| formula | symmetry | case | functional | remark | theoretical bandgap energy [eV] | experimental value |
|---|---|---|---|---|---|---|
| BaAuZnGa2 | I-4m2 | - | DFT-PBEsol | - | 0.00 | - |
| Ca2BiF | P2_1/c | - | DFT (r2SCAN) | - | 1.52 | - |
| Mg2PdSn2 | I4_1/amd | (0 0 1) surface plane, 9.8 Å film | DFT (r2SCAN) | - | 0.00 | - |
| VMoN2 | P-6m2 | (11-20) surface plane, 5.6 Å film | EV93 | - | 0.00 | - |
| PtAuAg2 | Pmm2 | (110) surface, 9.2 Å film | DFT-PBEsol | - | 0.00 | - |
| orthorhombic calcium stannate | - | - | HISS+SOC | - | 5.24 | optical gap = 4.44 eV (perovskite) |
| Mg6RhAg2 | P-3m1 | - | hybrid DFT (HSE06) | - | 0.00 | - |
| Nb4SnC2P | P-6m2 | (11-20) surface plane, 4.9 Å film | hybrid DFT (HSE06) | - | 0.00 | - |
| NbAuAl | P-6m2 | (11-20) surface, 10.9 Å film | r²SCAN+D3(BJ)+SOC | - | 0.00 | - |
| CaCuAs | P-6m2 | (11-20) surface, 8.1 Å film | hybrid DFT (HSE06) | - | 0.48 | - |
| La2Pd6Al | R-3m | - | optB86b-vdW | - | 0.00 | - |
| La2NiSb | Pnma | - | HSE12s | - | 0.00 | - |
| NaCuF3 | Pnma | (100) surface, 5.6 Å film | DFT (r2SCAN) | - | 1.40 | - |
| Au2Zn2In | P4/mbm | (1 0 0) surface plane, 11.7 Å film | DFT-PBEsol | - | 0.00 | - |
| RuRh3 | P6_3/mmc | (0001) surface plane, 6.5 Å film | DFT (r2SCAN) | - | 0.00 | - |
| Sc6IrAg5 | Cmmm | (0 1 0) surface plane, 7.1 Å film | DFT (r2SCAN) | - | 0.00 | - |
| titanium aluminide (TiAl) | R-3m | - | hybrid DFT (HSE06) | - | 0.00 | TiAl (P4/mmm): band gap = 0 eV (metallic, no gap) |
| Ca3Sn | P6_3/m | (0001) surface plane, 11.0 Å film | hybrid DFT (HSE06) | - | 0.00 | - |
| RbAu3Si | R3m | - | TASK | - | 0.21 | - |
| AlSiCN | P3m1 | - | MVS | - | 4.01 | - |
| Bi4TeS5 | Pmn21 | - | r²SCANh | - | 1.92 | - |
| RaMnSbF | P4/nmm | (1 0 0) surface plane, 9.0 Å film | HSE03 | not the ground state | 0.00 | - |
| Pd2GeO6 | C2/m | - | rVV10 | - | 1.08 | - |
| HgBiAs | R3m | - | HSE12s+SOC | - | 0.00 | - |